First-principles data

r2SCAN predicts that a Hf(Nb) center in A15 niobium-three-tin (1 in 24) has an a-axis length of 5.315 Å, a ⟨d⟩ from the doped site to its 14 NNs of 3.110 Å and a relative change in mean atomic volume of 0.612 %.
r2SCAN gives a Pb(Zr) center (site 1 of 4) in HfZr4MoN6 (hafnium zirconium molybdenum nitride) (P3m1) (1 in 16) an a-axis length of 3.131 Å, a unit cell dimension c of 16.65 Å, a ⟨d⟩ from the doped site to its 6 NNs of 2.501 Å and a relative change in mean atomic volume of 1.470 %.
r²SCAN+D3(BJ) predicts that a V(Cd)^{0} center (site 3 of 3) in Cd3ZnTe4 (cadmium zinc telluride) (Pm) (32-atom cell) (remark: doubtful: the moment doesn't fit the electron count, so bands are partly filled on this k-mesh) has a computed widest gap in the density of states around EF of 1.229 eV and a computed occupied-unoccupied gap of 0.000 eV.
MS-B86bl predicts that Hf2ZrC2N (P3m1) (remark: doubtful: it includes the strain energy of another functional's geometry) has an E_f of -1.26 eV/atom.
r2SCAN gives a V(Zn)^{0} center (next to 6 Sc and 3 Zn) in ScZn2 intermetallic (P-62m) (27-atom cell) an average displacement of first-nearest-neighbor atoms away from the defect site of -0.042 Å and a maximum atomic displacement in the host lattice of 0.109 Å.
HISS gives a (100) slab of CaRh2GaSi (calcium rhodium gallium silicide) (P4/nmm) (8.2 Å film) a workfunction of 3.89 eV.
LDA predicts that N substituting for O in KRhO2 (R-3m) (12.5% N) (remark: doubtful) has a computed widest gap in the density of states around EF of 0.463 eV.
PBEsol+D3(BJ) predicts that the (100) Ca2GeP2 surface (Cmc21) (7.6 Å film) has a computed energy gap of 0.65 eV.
PET-OMat-S (machine-learned potential) predicts that a Ge(Si) center (site 2 of 2) in ZrTiPt2Si2 (zirconium titanium platinum silicide) (P-4m2) (1 in 8) has a substitution energy of 0.06 eV.
Experiment gives LiO (P63/mmc) an optical gap of 3.0 eV (powder, 295 K, UV/Vis diffuse reflectance). HSE06 predicts that Föppl-structure dilithium peroxide has a computed widest gap in the density of states around EF of 4.371 eV and a computed occupied-unoccupied gap of 4.371 eV.
r2SCAN predicts that a (101) slab of Nb4CoAs (niobium cobalt arsenide) (P4/mcc) (7.8 Å film) has an avg. NN distance rNN of 2.524 Å, a film thickness t from the outermost nuclear positions of 6.685 Å and a smallest interatomic separation of 2.360 Å.
r2SCAN gives an As(Se) center in a sheet of cobalt monoselenide (CoSe) (1 in 18) an a-axis length of 3.702 Å, a thickness between the outermost atoms of 3.055 Å, a ⟨d⟩ from the doped site to its 4 NNs of 2.260 Å and a relative variation of the area per atom of -0.231 %.
PBEsol predicts that a neutral P vacancy in ZrMnFeP2 (I-4m2) (25-atom cell) has an electronic DOS in a window of about ±0.4 eV centered on the Fermi energy of 0.757 states/eV per atom, a spin polarisation in the vicinity of the Fermi level of -9.62 %, a net spin magnetic moment per cell of 4.22 Bohr magnetons and a largest local magnetic moment (spin contribution) of 1.595 Bohr magnetons.
PET-OMAD-S (machine-learned potential) gives a (101) slab of Ir2AuSi2 (iridium gold silicide) (I4/mmm) (10.4 Å film) a surface energy γ of 2.09 J m⁻².
v2-sregTM predicts that a (100) slab of Hf2TaNbGe2 (hafnium tantalum niobium germanide) (Immm) (7.6 Å film) has a workfunction of 4.20 eV.
PBEsol predicts that NiAg8In5 intermetallic (Amm2) has an E_f of -0.02 eV/atom.
r2SCAN gives a (10-10) slab of In3Ga4Ge2 (indium gallium germanide) (P-62m) (6.3 Å film) a workfunction of 4.20 eV.
PBEsol gives a (001) surface slab of Ba2CoN2 (barium cobalt nitride) (about 13 Å thick (on the ordered crystal's own axes), with P for the outermost N) a workfunction of 1.48 eV.
PET-MAD-S 1.6 (machine-learned potential) predicts that a V(Hf)^{0} center (next to 3 Se and 3 Te) in a sheet of Hf2TiSe4Te2 (27-atom cell, from the pure elements) has an energy of formation of 5.72 eV.
PBEsol predicts that a F(N) center in NbMoN2 (niobium molybdenum nitride) (P63/mmc) (25% F) has an electronic DOS in a window of about ±0.4 eV centered on the Fermi energy of 0.386 states/eV per atom.
MACE-MPA-0 (machine-learned potential) predicts that a (001) slab of MnFeB3 (manganese iron boride) (Cmcm) (10.3 Å film) has a surface energy γ of 2.47 J m⁻².
HISS predicts that a sheet of In5GaTeSe5 (Cm) (2 layers) has an electron effective mass of 0.17 m0.
N12 gives a P(Bi)^{0} center in Ga2PBi (I-42d) (32-atom cell) (remark: doubtful: the k-points may have missed a band edge, or a crossing of bands) a computed occupied-unoccupied gap of 0.087 eV.
HSE06+D3 gives magnesium diiodide (MgI2) (P3m1) a computed energy gap of 4.48 eV.